crystal	space group	case	method	remark	result	expt.
As3Cd2I	C2/c	Se-on-I substitution (SeI), with 16.7% selenium	r²SCAN	-	computed maximum bandgap in the neighbourhood of the Fermi energy 1.030 eV; computed energy separation between the highest filled and lowest empty states 0.000 eV	-
Cd2Hg2SeTe3	Amm2	-	B3LYP	-	computed maximum bandgap in the neighbourhood of the Fermi energy 0.645 eV; computed energy separation between the highest filled and lowest empty states 0.645 eV	-
CrNa2O4	I-42m	neutral Cr on the Na site (CrNa), cell size N_atoms = 28	evGW0@r2SCAN	-	computed maximum bandgap in the neighbourhood of the Fermi energy 2.180 eV	-
CsF6LaPb	P3	neutral interstitial F (F_i), cell size N_atoms = 27	HSEsol	-	computed maximum bandgap in the neighbourhood of the Fermi energy 4.452 eV; computed energy separation between the highest filled and lowest empty states 1.517 eV; total spin magnetic moment of the cell 1 μB; largest on-site spin moment 0.222 μB	-
Ge7SSe5Te	Cm	-	HSEsol	-	computed maximum bandgap in the neighbourhood of the Fermi energy 0.421 eV; computed energy separation between the highest filled and lowest empty states 0.421 eV	-
InAl2PAs2	P3m1	neutral Al vacancy (site 3 of 4), 48-atom cell	PBE0	doubtful: the moment doesn't fit the electron count, so bands are partly filled on this k-mesh	computed maximum bandgap in the neighbourhood of the Fermi energy 0.934 eV; computed energy separation between the highest filled and lowest empty states 0.000 eV; total spin magnetic moment of the cell 2 μB; largest on-site spin moment 0.224 μB	-
Ga4P2AsSb	Pm	-	HSE06	-	computed maximum bandgap in the neighbourhood of the Fermi energy 0.643 eV; computed energy separation between the highest filled and lowest empty states 0.643 eV	-
Mg3Sn5O8	Pm	neutral Sn vacancy (site 5 of 5), 32-atom cell	GW (G0W0@r2SCAN)	doubtful	computed maximum bandgap in the neighbourhood of the Fermi energy 0.957 eV	-
chalcopyrite CuAlS2	I-42d	Ge substituting for S, 1 in 16	HSE06	-	computed maximum bandgap in the neighbourhood of the Fermi energy 1.453 eV; computed energy separation between the highest filled and lowest empty states 0.000 eV; total spin magnetic moment of the cell 0.000 μB; largest on-site spin moment 0.000 μB	undoped CuAlS2 (I-42d): band gap 3.4 eV
ordered In0.5Ga0.5N	P-4m2	neutral In on the Ga site (InGa), cell size N_atoms = 32	DD-RSH-CAM	-	computed maximum bandgap in the neighbourhood of the Fermi energy 1.432 eV; computed energy separation between the highest filled and lowest empty states 1.432 eV	In0.5Ga0.5N (alloy, wurtzite, P63mc): band gap 1.75 eV (film, 295 K, optical absorption)
C6Cd2N6Os	P-31m	S-on-N substitution (SN), 1 of 18 replaced	DD-r2SCANH	doubtful	computed maximum bandgap in the neighbourhood of the Fermi energy 2.646 eV	-
BC4CuN4	P-43m	Br-on-Cu substitution (BrCu), 1 of 4 replaced	HSE06	-	computed maximum bandgap in the neighbourhood of the Fermi energy 3.307 eV; computed energy separation between the highest filled and lowest empty states 3.307 eV	-